HfZr3O8 (space group Amm2), +3% biaxial strain in the (001) plane
functional: HSE06@PBE
calculated band gap: 5.55 eV

NbCl5 (space group P21/c)
functional: rev-vdW-DF2
remark: doubtful: it includes the strain energy of another functional's geometry
energy relative to the I4/m structure: -47.00 meV/atom

L12 FeNi3
functional: PBEsol
lattice constant a: 3.487 Å
density: 9.080 g/cm³
mean distance to the nearest neighbour: 2.466 Å
shortest distance from Fe to its first shell of neighbours: 2.466 Å
longest distance from Fe to its first shell of neighbours: 2.466 Å
expt.: a = 3.545 Å (295 K)

YTe (space group P-6m2), with the lattice vectors of ZrTe
functional: PBEsol
density of states within about 0.2 eV of the Fermi level: 1.197 states/eV per atom
mean Fermi velocity: 2.895 10⁵ m/s

Pb2Hg2SSe3 (space group Pm)
functional: PBE+SOC
remark: doubtful
hole mass (harmonic mean over directions): 0.565 m_e

W2MoS6 (space group P3m1), +1.5% (0001) biaxial strain
functional: r²SCAN+D3(BJ)
calculated smallest direct gap: 1.423 eV

Ti3Cr2N5 (space group C2/m), +1.6% biaxial (010) strain at constant perpendicular cell length
functional: MACE-MPA-0 (machine-learned potential)
energy relative to the unstrained cell: 7.441 meV/atom
mean in-plane stress, positive in tension: 7.766 GPa

CuNi2O4 (space group Fd-3m)
functional: PBEsol
density: 6.167 g/cm³
mean distance to the nearest neighbour: 1.921 Å
lattice constant a: 8.081 Å
mean distance from the Ni site to its 6 nearest neighbours: 1.918 Å